Computed values

SevenNet-0 (machine-learned potential) gives Nb3Mo2Co [P4/mmm, no. 123] a cell volume per atom of 16.2 Å³/atom.
PET-OMat-S (machine-learned potential) gives InGaWO6 [P-421m, no. 113] a cell volume per atom of 11.9 Å³/atom.
GGA-PBEsol gives Ta4Nb2Al7 [R3m, no. 160] a cell volume per atom of 16.0 Å³/atom.
LDA predicts that KSrBi [P4/nmm, no. 129] has a cell volume per atom of 42.1 Å³/atom.
r²SCAN gives BeZnS2 [Cm, no. 8] a cell volume per atom of 17.0 Å³/atom.
r²SCAN gives YInSe3 [P21/m, no. 11] a cell volume per atom of 31.0 Å³/atom.
r²SCAN-L predicts that AlB2-type YB2 [P6/mmm] has a cell volume per atom of 12.1 Å³/atom. Experiment gives it a volume of 11.98 Å³/atom (diffraction).
r²SCAN predicts that CdCN2 [C2/m, no. 12] has a cell volume per atom of 13.3 Å³/atom. Experimentally, CdCN2 (R-3m) has a volume of 13.10 Å³/atom (diffraction).
r²SCAN gives NbCo [Pnma] a cell volume per atom of 14.2 Å³/atom.
vdW-DF2 predicts that Ga3AlP2As2 [Fmm2, no. 42] has a cell volume per atom of 23.8 Å³/atom.
MACE-MPA-0 (machine-learned potential) predicts that Lu4Te3S4 [C2/m, no. 12] has a cell volume per atom of 26.2 Å³/atom.
GGA-PBEsol predicts that Ag3AuIn8 [P422] has a cell volume per atom of 21.7 Å³/atom.
PET-OMAD-S (machine-learned potential) gives BaSrCuGe [R3m] a cell volume per atom of 34.4 Å³/atom.
GGA-PBEsol predicts that Ag5AuIn4Sb4 [P-1, no. 2] (remark: doubtful: the cells may differ in a second way, such as a distortion that only some of them made, so their differences needn't come from the stated change) has a cell volume per atom of 23.3 Å³/atom.
GGA-PBEsol gives Nb3HfO8 [Pmmm] a cell volume per atom of 11.9 Å³/atom.
MACE-MPA-0 (machine-learned potential) gives Ag2SeO4 [Fddd] (remark: doubtful: it relaxed to a cell whose proportions differ from the given one's by over 8%) a cell volume per atom of 15.8 Å³/atom. As measured, Ag2SeO4 (Fddd) has a volume of 14.60 Å³/atom (diffraction).